Calculated properties

r2SCAN+rVV10 run on V6MoSe11S3 (space group R3) (remark: the magnetic order is undecided) finished: magnetic moment per atom = 0.28 Bohr magnetons per atom
DFT-r2SCAN run on Au2In2Sn (space group P63/mmc) finished: magnetic moment per atom = 0.00 Bohr magnetons per atom
DFT-r2SCAN run on Ta3C2 (space group R-3) finished: magnetic moment per atom = 0.00 Bohr magnetons per atom
DFT-r2SCAN run on La2Th3CN4 (space group R-3m) finished: magnetic moment per atom = 0.00 Bohr magnetons per atom
DFT-r2SCAN run on La6As2PF6 (space group P-31m) finished: magnetic moment per atom = 0.00 Bohr magnetons per atom
DFT-HSE06 run on PbTi3O7 (space group P21/m) finished: magnetic moment per atom = 0.00 Bohr magnetons per atom
PBE0 run on Be2Au4O5(OH)3F3 (space group P21/m) finished: magnetic moment per atom = 0.00 Bohr magnetons per atom
DFT-r2SCAN run on Co2VGa (space group Fm-3m) finished: magnetic moment per atom = 0.50 Bohr magnetons per atom [expt.: saturation moment per atom = 0.48 μB]
r2SCANh run on NaSr5GeSe5 (space group Pm) finished: magnetic moment per atom = 0.00 Bohr magnetons per atom
r2SCAN+rVV10 run on Cs4Na3CaSbTe3 (space group P21/m) finished: magnetic moment per atom = 0.00 Bohr magnetons per atom
DFT-r2SCAN run on BiZr31O64 (space group Cm) finished: magnetic moment per atom = 0.00 Bohr magnetons per atom
r2SCAN+U run on CrMo2O6 (space group P42/mnm) finished: magnetic moment per atom = 0.67 Bohr magnetons per atom
r2SCAN+rVV10 run on Ba3In2Sn2Cl2 (space group P63/mmc) finished: magnetic moment per atom = 0.00 Bohr magnetons per atom
r2SCANh run on Li2HfSe3 (space group C2/m) finished: magnetic moment per atom = 0.00 Bohr magnetons per atom
DFT-PBEsol run on KSc3Zr2Os2Ir2Au2 (space group P4/mmm) finished: magnetic moment per atom = 0.00 Bohr magnetons per atom
DFT-r2SCAN run on Ir2TaGa (space group P4/mmm) finished: magnetic moment per atom = 0.00 Bohr magnetons per atom